PET-MAD-S 1.6 (machine-learned potential) gives ordered Mg0.25Cd0.75Se0.25Te0.75 [Pmm2] (-1% uniaxial strain along [010]) a volume of 32.9 Å³ per atom.
Experimentally, unstrained BaO2 (I4/mmm) has a volume of 16.52 Å³/atom (diffraction). DFT (PBEsol) predicts that tetragonal barium peroxide (+0.75% uniaxial strain along [001]) has a volume of 16.1 Å³ per atom.
r2SCAN meta-GGA gives Cd2 S5 Se1 Zn4 [P1] a volume of 21.9 Å³ per atom.
r2SCAN meta-GGA gives Au4 Hf1 [I4/m] (+0.5% uniaxial strain along [001]) a volume of 17.8 Å³ per atom.